With r²SCAN, we obtain for delafossite PrCuO2 a volume of 17.6 Å³/atom. As measured, it has a volume of 17.34 Å³/atom (diffraction).
Calculations on monoclinic TbLu3Fe4Si8 [Pm] with r²SCAN yield a formation energy of -0.59 eV/atom.
Calculations on orthorhombic YIrWO6 [Pna21] with r²SCAN yield a density of 8.74 g/cm³ and a cohesive energy of 6.38 eV/atom.
Calculations on Li4Ca3Si2N6 [C2/c] with DD-r2SCANH yield an excess of the least direct gap over the band gap by DD-r2SCANH of 0.00 eV.
Calculations on cubic NaBaSnTaO6 [F-43m] with HSE06 yield a net magnetic moment of 0.00 μB/atom.
Calculations on BaBe13 [Fm-3c] with r2SCAN, for its lowest face yield a surface energy of 1.32 J/m² and a work function of 2.59 eV.
With HSE06, we obtain for tetragonal ordered BeTe0.75Se0.25 [I-42m] a computed least direct gap of 2.76 eV.
Calculations on triclinic TiSiP2TeO12 [P-1] with r2SCAN+U+rVV10 yield a volume of 12.9 Å³/atom.
With r²SCAN, we obtain for hexagonal Ti3Ge2N2 [P63/mmc] a shear modulus of 102 GPa and a Young's modulus of 258 GPa.
Calculations on a dilute Ga solute in ReGe2 [C2/m] with LDA yield a heat of solution of Ga of 0.33 eV, a heat of solution of Ga at saturation of 0.54 eV, a change of volume by one atom of Ga of 0.2 Å³ and an excess of the heat at saturation over that from the element of 0.21 eV.
With r2SCAN+rVV10, we obtain for rhombohedral YScN2 [R-3m] a density of 5.20 g/cm³, an energy above competing phases of 58 meV/atom and a cohesive energy of 6.63 eV/atom.
With HSE06, we obtain for monoclinic Ba3BiAs [P21/c] a computed band gap of 0.99 eV.